Computed values

NiIr (No. 59), 2/2 superlattice by PET-OMat-S (machine-learned potential) -> bulk modulus 262 GPa
Ag4CoCuSn2 (No. 6), 2/2 superlattice by PET-OMat-S (machine-learned potential) -> volume 17.7 Å³/atom
elemental silver (No. 225) by PET-OMat-S (machine-learned potential) -> volume 17.9 Å³/atom; vs experiment: volume 17.06 Å³/atom (diffraction)
ZrSnS2TeSe (P3m1), 2 + 2 superlattice by PBE+D3(BJ) -> density 5.380 g/cm³, mean distance to the nearest neighbour 2.660 Å, lattice constant a 3.757 Å, lattice constant c 24.27 Å, mean distance from Se to its 3 nearest neighbours 2.703 Å, mean distance from Te to its 3 nearest neighbours 2.909 Å
CuGaSeS (No. 81), 2/2 superlattice by PET-OMAD-S (machine-learned potential) -> bulk modulus 74 GPa
WTe2, sheet, two layers, parallel, Te over W by HSE06@PBE -> computed smallest direct gap 1.464 eV
GaScAs2 (No. 160) by DFT (LDA) -> hole mass (harmonic mean over directions) 0.270 m_e
Sn2Ge2Se2TeS (Pm), 1 + 1 superlattice by r2SCAN+rVV10 -> volume 26.0 Å³/atom
MoTe2, sheet, two layers, turned 180°, Te over Te by DFT-PBEsol -> computed smallest direct gap 1.138 eV
Na2Mg2SbAs (No. 51), 1/1 superlattice by DFT-PBEsol -> density 3.236 g/cm³, mean distance to the nearest neighbour 2.848 Å, lattice constant a 6.375 Å, lattice constant b 6.350 Å, lattice constant c 7.385 Å, mean distance from As to its 9 nearest neighbours 3.036 Å
PtRuNi2Si2Ge2 (No. 6), 1/1 superlattice by PET-OMat-S (machine-learned potential) -> shear modulus (Hill average) 55.85 GPa, Young's modulus (Hill average) 149.7 GPa, highest zone-centre vibration of the computed cell 372.4 cm⁻¹, Poisson's ratio (Hill average) 0.340, longitudinal speed of sound in a polycrystal 5.063 km/s, transverse speed of sound in a polycrystal 2.493 km/s
CsKPtC2 (No. 13), 2/2 superlattice by HSE06@PBE -> computed band gap 1.93 eV
HfTiTa2N4 (No. 25), 1/1 superlattice by PET-MAD-S 1.6 (machine-learned potential) -> bulk modulus 257 GPa
gallium(II) selenide, freestanding sheet, 2L, θ = 180°, Se atop Se by r2SCAN+D3(BJ) -> ionization energy 5.87 eV
orthorhombic silicon(IV) selenide by rev-vdW-DF2 -> volume 27.6 Å³/atom; vs experiment: volume 28.28 Å³/atom (diffraction)
GaSbSe3 (No. 9) by DFT-PBEsol (remark: doubtful: it includes the strain energy of another functional's geometry) -> formation energy -0.33 eV/atom
Co4NiCu3 (No. 3) by DFT-PBE -> mean distance from Co to its 12 nearest neighbours 2.516 Å
iridium dioxide, freestanding sheet by r2SCAN+rVV10 -> work function 6.67 eV
tungsten(IV) selenide, freestanding sheet by HSE06@PBE (remark: doubtful: the step to a band edge, which was taken from another method's bands, may not hold here) -> computed smallest direct gap 2.281 eV
Al3Ga3As2Sb4 (No. 6), 1/1 superlattice by DFT-PBE -> computed band gap 0.00 eV
Cu2InGaO4 (No. 164), 1/1 superlattice by DFT-HSE06 -> computed band gap 1.68 eV
EuIn2Ge2 (No. 99) by DFT-PBEsol -> formation energy -0.18 eV/atom
Ga4P3N (No. 38) by DFT-PBE -> computed band gap 0.00 eV
WSSe, freestanding sheet, 2L, parallel, top-layer S over bottom-layer Se by PBE+D3(BJ) (remark: doubtful) -> electron affinity 3.26 eV
Ir4Pd3Au3 (No. 47), 1/1 superlattice by DFT-PBEsol -> volume 15.0 Å³/atom
Al2TeSe, sheet, two layers, turned 180°, Se over a hollow by PBEsol+D3(BJ) (remark: doubtful) -> electron affinity 3.82 eV
AgCu2Sn (No. 25) by DFT-PBE -> volume 16.7 Å³/atom
FeCoPdNi (No. 47) by DFT-PBE -> net magnetic moment 1.39 μB/atom; vs experiment: Fe0.25Co0.25Ni0.25Pd0.25 (alloy, Fm-3m): saturation moment per atom 1.458 μB (50 K, isothermal magnetization curve)
CrPCl, freestanding sheet, 2L, θ = 180°, P atop Cr by r2SCAN+rVV10 (remark: doubtful) -> ionization energy 6.77 eV
cadmium(II) fluoride, freestanding sheet by HSEsol -> electron affinity 4.59 eV
InGaS2, freestanding sheet, 2L, θ = 180°, S atop S by PBE+D3(BJ) -> lattice constant a 3.725 Å, mean distance to the nearest neighbour 2.445 Å, height between the outermost atoms 13.53 Å, spacing of the two layers' centres 8.587 Å
ZrTiGe2 (No. 51) by WC -> density of states within about 0.4 eV of the Fermi level 0.550 states/eV per atom